Calculated properties

Crystal; Space group; Case; measured; Theory; Remark; Result
trigonal In2GaAs2Sb; P3m1; -; -; HSE12; -; D(E) averaged from about 0.2 eV below to about 0.2 eV above EF 0.028 states/eV per atom
hexagonal Mg3Sc3Rh2; P-62m; -; -; MS-PBEl; -; heat of formation -0.5 eV per atom
TaCrC; P3m1; -; -; MACE-MPA-0 (machine-learned potential); -; "isotropic shear modulus μ (Hill approximation) 97.26 GPa; VRH-averaged elastic modulus E 254.6 GPa; elastic stiffness coefficient c11 404.6 GPa; elastic stiffness coefficient c12 145.7 GPa; elastic stiffness coefficient c13 146.9 GPa; elastic stiffness coefficient c33 319.2 GPa"
orthorhombic ZrSi2CGe2; Imm2; -; -; PBEsol; -; cell volume per atom 18 Å^3/atom
Fe3Al; Fm-3m; +3.6% biaxial strain in the (111) plane, other dimensions held; unstrained Fe3Al (Fm-3m): band gap 0 eV (metallic, no gap); PBEsol+DMFT; -; calculated bandgap energy 0.0 eV
tetragonal PtPd; I4_1/amd; -; -; SOGGA; -; cell volume per atom 15 Å^3/atom
orthorhombic GaAlBP3; Imm2; -; -; PBEsol; -; heat of formation -0.3 eV per atom
BaTiNb2O8; P-3m1; -; -; DD-r2SCANH; -; calculated smallest direct gap 5.782 eV
cubic Nb3Ru; Fm-3m; -; -; WC; -; cell volume per atom 16 Å^3/atom
orthorhombic ordered Sr0.5Ca0.5Ir2Ge2; Cmmm; (001) biaxial strain, ε = +0.5%; -; PET-OMat-S (machine-learned potential); -; lowest optical phonon frequency at Γ (imaginary shown as negative) 69.11 1/cm
trigonal Pd2CuSn2; P-3m1; -; -; AM05; -; heat of formation -0.4 eV per atom
cubic MnCoNiZn; F-43m; -; -; HISS; -; "D(E) averaged from about 0.2 eV below to about 0.2 eV above EF 0.391 states/eV per atom; spin polarization near the Fermi level -36.52 %; highest spin moment of any atom 4.222 μ_B"
tetragonal ordered InP0.4As0.4Sb0.2; I-4m2; -; -; GFN1-xTB (tight binding); -; cell volume per atom 29 Å^3/atom
tetragonal BaTaNO2; P4mm; -; BaTaNO2 (cubic perovskite, Pm-3m): band gap 1.8 eV (powder, diffuse reflectance); PBEsol; -; calculated bandgap energy 0.9 eV
trigonal Pd3Ge2; P-3m1; -; -; r2SCAN; -; heat of formation -0.3 eV per atom
tetragonal Hf8Pd; I4/mmm; -; -; r2SCAN; -; lowest optical phonon frequency at Γ (imaginary shown as negative) 37.77 1/cm
A15 V3Pt; Pm-3n; -; -; HSE06; -; lowest optical phonon frequency at Γ (imaginary shown as negative) 118.6 1/cm
tetragonal Ti2PdZn; I4/mmm; -; -; PBEsol; -; "elastic stiffness coefficient c13 130.6 GPa; elastic stiffness coefficient c33 210.5 GPa; elastic stiffness coefficient c44 84.65 GPa; direction-averaged Drude plasma frequency 5.825 eV; intraband plasma frequency ωp (E ∥ ab) 6.081 eV; Drude ħω_p (c-axis component) 5.275 eV"
BaBiO3; P-1; -; -; LDA; -; D(E) averaged from about 0.4 eV below to about 0.4 eV above EF 0.084 states/eV per atom
HfCuZn; P-6m2; -; -; WC+SOC; -; "D(E) averaged from about 0.2 eV below to about 0.2 eV above EF 0.668 states/eV per atom; mean Fermi speed 4.574 10⁵ m/s"
trigonal Al3N2Sb; P3m1; -; -; RPA@r2SCAN; -; heat of formation -0.9 eV per atom
cubic Pt6AuMn; Fm-3m; -; -; HSE06; not the ground state; lowest optical phonon frequency at Γ (imaginary shown as negative) 85.64 1/cm
CaLuZn4; F-43m; -; -; PET-OMat-S (machine-learned potential); -; "polycrystalline P-wave velocity 3.778 km/s; polycrystalline transverse sound velocity 2.075 km/s; Debye temperature derived from elastic moduli 257.2 K"
KSnH; P21/m; -; -; PBEsol+SOC; -; calculated smallest direct gap 0.388 eV